SrCo2As2 (space group I4/mmm), (101) surface, 7.5 Å film
functional: PBE
average DOS within approximately ±0.2 eV of the Fermi level: 0.570 states/eV per atom
largest local magnetic moment (spin contribution): 0.000 Bohr magnetons

ordered Cd0.5Zn0.5Se (space group #160), Cd_i (q = 0) center, supercell of 28 atoms
functional: HSE06@PBE
theoretical largest energy gap near the Fermi level: 0.983 eV
theoretical energy of the lowest unoccupied state relative to the highest occupied state: 0.983 eV
experiment: undoped Cd0.5Zn0.5Se (alloy, F-43m): band gap 2.1 eV (experimental value quoted from Adachi's 2009 compilation)

ordered CoGe0.5Si0.5(100) slab (space group #4), 13.6 Å thick
functional: PW91
remark: doubtful: it includes the strain energy of another functional's geometry
surface energy per unit area: 1.57 J m-2

R-niobium pentoxide(110) slab, 7.3 Å thick
functional: LAK
remark: doubtful: it includes the strain energy of another functional's geometry
surface energy per unit area: 0.68 J m-2

fluorite-type nickel disilicide(311) slab, 8.1 Å thick
functional: vdW-DF2
electron work function: 4.96 eV
experiment: NiSi2 (Fm-3m): work function 5.03 eV

CuZr2 (space group C2/m)
functional: PBEsol
Zr–neighbour distance averaged over the 4 closest atoms: 2.784 Å

K2Zn2O3 (space group #14)
functional: MACE-MPA-0 (machine-learned potential)
formation energy from the elements: -1.48 eV/atom

low cristobalite (silica), (001) surface, 7.0 Å thick
functional: PBE
remark: doubtful: it includes the strain energy of another functional's geometry
surface energy per unit area: 1.91 J m-2
experiment: SiO2 (phase not stated): mean surface energy 0.287 J/m² (surface free energy in vacuo)

LaYP2O8 (space group I-4m2)
functional: SevenNet-0 (machine-learned potential)
S-wave velocity of the polycrystalline material: 3.082 km/s
θD from the mean sound velocity: 436.1 K

Ba5Sn3 (space group Fmmm), Ga substituting for Sn (8-fold site), 1 in 12
functional: PBEsol
substitution energy: 1.40 eV

ordered Cd0.5Zn0.5, (11-20)-oriented film, thickness ≈ 9 Å
functional: PBE
electron work function: 3.97 eV

AlB3N2P2(010) slab (space group #8), 6.1 Å thick
functional: HSE06@PBE
valence band maximum below the vacuum level: 5.32 eV

ordered Ge1.5Si1.5N4 (space group #5), Vac_Si (q = 0) center (site 1 of 2), supercell of 28 atoms
functional: PBE+D2
total spin moment per cell: 4 Bohr magnetons
largest local magnetic moment (spin contribution): 0.480 Bohr magnetons

W2MoSi6 (space group #21)
functional: HSE06
theoretical minimum direct band gap: 0.998 eV

alpha-copper indium diselenide(110) slab, 8.3 Å thick
functional: LDA
theoretical bandgap energy: 0.53 eV
experiment: bulk CuInSe2 (chalcopyrite, I-42d): band gap 1.04 eV (300 K)

RhCo (space group #59)
functional: LDA
formation energy from the elements: 0.08 eV/atom

MgLaHg2(110) slab (space group #225), 10.5 Å thick
functional: PBE
average DOS within approximately ±0.2 eV of the Fermi level: 0.578 states/eV per atom

MgSn5O6, isolated sheet
functional: HSE06
theoretical bandgap energy: 3.53 eV

zinc-blende cadmium sulfide
functional: HSE06@PBE
theoretical largest energy gap near the Fermi level: 1.894 eV
theoretical energy of the lowest unoccupied state relative to the highest occupied state: 1.894 eV
experiment: band gap 2.42 eV (sphalerite, 298 K)

ordered Ge0.7Si0.3 (space group #160), Ge_Si (q = 0) center (site 2 of 3), supercell of 30 atoms
functional: PBE
average displacement of first-nearest-neighbor atoms away from the defect site: 0.044 Å
max. displacement of host atoms: 0.045 Å

Cd3Zn3S4Se2 (space group #156), Vac_Zn (q = 0) center (site 3 of 3), supercell of 36 atoms
functional: PBEsol
average displacement of first-nearest-neighbor atoms away from the defect site: -0.108 Å
max. displacement of host atoms: 0.246 Å

Pt3NiSi4 (space group #11), Cu_Si center (next to 1 Ni, 5 Pt and 2 Si), x_Cu = 6.25%
functional: r2SCAN
average DOS within approximately ±0.4 eV of the Fermi level: 0.230 states/eV per atom

CuSn4(110) slab (space group #68), 8.3 Å thick
functional: revPBE
remark: doubtful: it includes the strain energy of another functional's geometry
surface energy per unit area: 0.36 J m-2

ordered WGe0.5Si1.5(010) slab (space group #38), 6.9 Å thick
functional: PET-OMat-S (machine-learned potential)
surface energy per unit area: 1.89 J m-2

ordered InP0.5As0.5(11-20) slab (space group #166), 3.9 Å thick
functional: LDA
remark: doubtful: it includes the strain energy of another functional's geometry
surface energy per unit area: 0.66 J m-2

ferroelectric orthorhombic zirconia
functional: PBEsol
a: 5.258 Å
unit-cell edge length b: 5.054 Å
c-axis lattice parameter: 5.074 Å
experiment: a = 5.26, b = 5.068, c = 5.077 Å (diffraction, on the paper's own axes)

Ga3AsSb2(100) slab (space group #119), 4.2 Å thick
functional: PBE+D3(BJ)
valence band maximum below the vacuum level: 4.74 eV

HfNb3S8 (space group #164), isolated sheet, 2L
functional: PBE+D3(BJ)
cleavage energy Ecl: 0.56 J m-2

SnPb4S3Te2 (space group #8), Vac_Pb (q = 0) center (site 1 of 4), 30-atom supercell, referenced to the pure elements
functional: r2SCAN
remark: doubtful: it includes the strain energy of another functional's geometry
defect formation enthalpy ΔHf: 1.62 eV

TaSi(0001) slab (space group #194), 4.9 Å thick
functional: PET-OMat-S (machine-learned potential)
surface energy per unit area: 1.36 J m-2

Hf2CN (space group R-3m), (11-20) surface, 6.4 Å film
functional: r2SCAN
remark: doubtful: it includes the strain energy of another functional's geometry
surface energy per unit area: 3.51 J m-2

AlB3P2As2 (space group #160)
functional: LDA
θD from the mean sound velocity: 669.8 K